Simulation summary

With PBE, we obtain for a substitutional Ge impurity at the As site (Ge(As)) (site 2 of 2) in Al3NPAs in P3m1 (1 in 8) a lattice parameter a of 3.717 angstrom, a c-axis lattice parameter of 18.03 angstrom, an average distance from the dopant site to its 4 nearest neighbors of 2.471 angstrom and a change in cell volume per atom of 0.216 %.

With PBEsol, we obtain for a substitutional As impurity at the Se site (As(Se)) (site 3 of 3) in ordered CdS0.25Se0.75 in Pm (8.33% As) a lattice parameter a of 6.964 angstrom, a cell length b of 4.205 angstrom, a c-axis lattice parameter of 7.395 angstrom, an average distance from the dopant site to its 4 nearest neighbors of 2.572 angstrom and a change in cell volume per atom of -0.196 %.

Calculations on Zn substituting for In in AuInGa in F-43m (1 in 8) with PBEsol yield a lattice parameter a of 6.301 angstrom, an average distance from the dopant site to its 4 nearest neighbors of 2.625 angstrom and a change in cell volume per atom of -1.644 %.

Calculations on a substitutional Co impurity at the Pt site (Co(Pt)) in half-Heusler yttrium platinum antimonide (1 in 16) with PBEsol yield a lattice parameter a of 6.515 angstrom, an average distance from the dopant site to its 8 nearest neighbors of 2.737 angstrom and a change in cell volume per atom of -0.662 %.

Calculations on a substitutional Ga impurity at the Si site (Ga(Si)) in alpha-cristobalite silicon(IV) oxide in P41212 (1 in 8) with PBEsol yield a lattice parameter a of 5.136 angstrom, a c-axis lattice parameter of 7.078 angstrom, an average distance from the dopant site to its 4 nearest neighbors of 1.816 angstrom and a change in cell volume per atom of 4.312 %.

With PBE, we obtain for cubic indium monophosphide in F-43m a lattice parameter a of 5.958 angstrom. As measured, it has a = 5.87 Å (300 K).

With PBE, we obtain for Si6ON7 in P1 (middle pair) a lattice parameter a of 5.722 angstrom, a cell length b of 7.818 angstrom, a c-axis lattice parameter of 7.829 angstrom and a minimum distance between the two oxygen atoms of 3.100 angstrom.

Calculations on CsCl-type TiRu with r²SCAN yield a lattice parameter a of 3.070 angstrom, a crystal density of 8.551 g/cc, an average distance from each atom to its closest neighbor of 2.658 angstrom and a minimum distance between any two atoms of 2.658 angstrom. Measurements on TiRu (Pm-3m) find a = 3.06 Å.

Calculations on CuTe2Br in P21/c with PBE yield a lattice parameter a of 8.414 angstrom, a cell length b of 5.239 angstrom, a c-axis lattice parameter of 12.75 angstrom, a crystal density of 5.181 g/cc, an average distance from each atom to its closest neighbor of 2.525 angstrom and a β (conventional cell) of 114.6 degrees. In the lab, CuTe2Br (P21/c) shows a = 8.345, b = 4.928, c = 15.733 Å (single crystal, 293 K, single-crystal X-ray diffraction, on the paper's own axes).

Calculations on Ge substituting for Si (site 3 of 4) in ZrPt3Si4 in Pm (1 in 16) with r²SCAN yield a lattice parameter a of 5.711 angstrom, a cell length b of 3.664 angstrom, a c-axis lattice parameter of 6.250 angstrom, an average distance from the dopant site to its 8 nearest neighbors of 2.761 angstrom and a change in cell volume per atom of 0.716 %.

With PBE, we obtain for a substitutional Fe impurity at the Co site (Fe(Co)) (site 2 of 2) in Co3Ni2Si10 in C2/m (1 in 6) a lattice parameter a of 6.586 angstrom, a cell length b of 19.08 angstrom, a c-axis lattice parameter of 3.789 angstrom, an average distance from the dopant site to its 8 nearest neighbors of 2.315 angstrom and a change in cell volume per atom of 0.209 %.

With PBEsol, we obtain for Ta substituting for Te in Ni3TeO6 in R3 (1 in 4) a lattice parameter a of 5.040 angstrom, a c-axis lattice parameter of 13.79 angstrom, an average distance from the dopant site to its 6 nearest neighbors of 2.006 angstrom and a change in cell volume per atom of -0.803 %.

Calculations on ordered Hf0.5Zr0.5SiO4 in P-4m2 with r²SCAN yield a lattice parameter a of 3.718 angstrom and a c-axis lattice parameter of 9.801 angstrom.

Calculations on GeSi3C3Sn in P3m1 with PBE yield a lattice parameter a of 3.385 angstrom and a c-axis lattice parameter of 11.52 angstrom.

With PBE+D3(BJ), we obtain for LiH2N in P42/ncm a lattice parameter a of 3.564 angstrom and a c-axis lattice parameter of 8.769 angstrom.

Calculations on a substitutional Sb impurity at the S site (Sb(S)) (next to 3 Ta) in MoTaS4 in P-6m2 (1 in 16) with PBE+D3(BJ) yield a lattice parameter a of 3.197 angstrom, a c-axis lattice parameter of 12.41 angstrom, an average distance from the dopant site to its 3 nearest neighbors of 2.921 angstrom and a change in cell volume per atom of 1.434 %.

With PBE, we obtain for Cl substituting for S (site 2 of 3) in Cu3BiS3 in P212121 (1 in 12) a lattice parameter a of 6.923 angstrom, a cell length b of 7.702 angstrom, a c-axis lattice parameter of 10.47 angstrom, an average distance from the dopant site to its 4 nearest neighbors of 2.772 angstrom and a change in cell volume per atom of 0.177 %.

With PBEsol, we obtain for Ni substituting for Al (site 2 of 6) in TaNbMo2Al12 in Pmmm (4.17% Ni) a lattice parameter a of 3.790 angstrom, a cell length b of 7.577 angstrom, a c-axis lattice parameter of 8.393 angstrom, an average distance from the dopant site to its 12 nearest neighbors of 2.740 angstrom and a change in cell volume per atom of -1.142 %.

Calculations on niobium(IV) selenide in R-3m with PBE+D3(BJ) yield a lattice parameter a of 3.411 angstrom, a c-axis lattice parameter of 18.94 angstrom, a crystal density of 6.549 g/cc, an average distance from each atom to its closest neighbor of 2.594 angstrom and an average layer-to-layer distance of 6.314 angstrom. Measurements on NbSe2 (P63/mmc) find a density of 6.3 g/cm³.

Calculations on a substitutional Mg impurity at the Ag site (Mg(Ag)) in La2IrAgSb2 in R3m (1 in 4) with PBE yield a lattice parameter a of 4.726 angstrom, a c-axis lattice parameter of 26.33 angstrom, an average distance from the dopant site to its 8 nearest neighbors of 3.114 angstrom and a change in cell volume per atom of 1.173 %.

With PBEsol, we obtain for Li8Pt8ZnGa15 in F-43m a lattice parameter a of 12.19 angstrom.

Calculations on Ga5AlP6 in P3m1 with PBE yield a lattice parameter a of 3.880 angstrom and a c-axis lattice parameter of 19.18 angstrom.

Calculations on Ga6P5As in P3m1 with PBE yield a lattice parameter a of 3.907 angstrom and a c-axis lattice parameter of 19.33 angstrom.

With r²SCAN, we obtain for Sn substituting for In (next to 4 As) in In2GaAs2Sb in P3m1 (12.5% Sn) a lattice parameter a of 4.357 angstrom, a c-axis lattice parameter of 10.64 angstrom, an average distance from the dopant site to its 4 nearest neighbors of 2.676 angstrom and a change in cell volume per atom of 1.291 %.